DFT results

crystal, symmetry, system, functional, remark, result, measured
Mg₉Zn₂As₄Te₅, "R-3m, No. 166", -, r2SCAN+rVV10, -, bulk modulus 58 GPa, -
La2NiAg2, I4/mmm, -, DFT (r2SCAN), -, calculated band gap 0.00 eV, -
La₂Ga₂Te(01-15) slab, "R-3m, No. 166", -, RPBE, "on (01−15), next to Ga and La", barrier to splitting gaseous N2 in RPBE 0.85 eV; barrier to splitting adsorbed N2 in RPBE 0.77 eV; energy of N2's fragments side by side in RPBE -0.14 eV, -
Sr16Ca7TiGeW7O48, P1, -, r2SCANh, -, density 5.83 g/cm³, -
MnGa₃O₆(001) slab, "P-1, No. 2", slab: large, the study of adsorption in HSE06+D4 (starting from r2SCAN's structures), -, adsorption energy of OH by HSE06+D4 1.32 eV, -
GeSi4H2, P3m1, (01-11) surface, r2SCAN+D4, may be polar, surface energy 1.25 J/m2, -
YCu₃I₆, "P-31c, No. 163", -, DFT (r2SCAN), -, formation energy -0.75 eV/atom, -
Sc₂HfPd₂Sn, "I4₁/amd, No. 141", -, DFT (r2SCAN), -, shear modulus 60 GPa; Young's modulus 154 GPa, -
ScPd₂Al(114) slab, "I4/mmm, No. 139", slab: large, RPBE, -, adsorption energy of OH by RPBE -1.24 eV, -
half-Heusler LiGaSn, -, -, DFT (r2SCAN), -, volume 21.8 Å³/atom, -
CsThPd₄Si₂P₂, "P4/mmm, No. 123", -, DFT (r2SCAN), -, density 7.10 g/cm³; energy above competing phases 164 meV/atom; cohesive energy 4.63 eV/atom; states at Fermi level 0.44 per eV per atom, -
ScAuGe, "P6₃mc, No. 186", -, DFT (r2SCAN), -, bulk modulus 112 GPa, -
LiBaAl₃N₄, "P4₂/m, No. 84", -, DD-r2SCANH with spin-orbit coupling, -, excess of the least direct gap over the band gap by DD-r2SCANH 0.10 eV, -
Hf₄Ge₂Si₄SbTe, "Amm2, No. 38", -, DFT (r2SCAN), -, formation energy -0.56 eV/atom, -
Mn₅As₄(211) slab, "P-43m, No. 215", -, DFT (r2SCAN), -, surface energy 0.90 J/m2, -
rock-salt magnesium sulfide, -, -, "the study of doping limits (r2SCAN+rVV10, against HSE06's band edges)", -, p-type doping limit above the valence-band top -0.08 eV; n-type doping limit below the conduction-band bottom 0.07 eV, -
Cs₂Au₂TiTe₄, "P4₂/mcm, No. 132", -, r2SCAN+rVV10, -, volume 34.0 Å³/atom, -
CaAl4O7, C2/c, -, r2SCAN+rVV10, -, volume 12.3 Å³/atom, "volume = 12.42 Å³/atom (295 K, diffraction)"
Ac₅AgS₄(112) slab, "P4/mmm, No. 123", -, r2SCAN+rVV10, -, surface energy 0.87 J/m2, -
LiZr2N3, Immm, -, DD-r2SCANH with spin-orbit coupling, -, excess of the least direct gap over the band gap by DD-r2SCANH 0.12 eV, -
Sn2GeO6, P-421m, -, DFT (r2SCAN), -, formation energy -1.81 eV/atom, -
Bi₂Mg₈O₁₁, "P-1, No. 2", -, r2SCAN+U, -, formation energy -2.61 eV/atom, -
MgCdS₂, "P-4m2, No. 115", -, hybrid DFT (HSE06), -, formation energy -1.17 eV/atom, -
natisite-type lithium titanium silicate, -, -, DFT (r2SCAN), -, mean surface energy of the equilibrium shape 0.94 J/m²; share of the equilibrium shape on its main form of face 61 %; flatness of the equilibrium shape 2.2; elongation of the equilibrium shape 1; sphericity of the equilibrium shape 0.84; formation energy of a 5 nm particle -2.863 eV per atom, -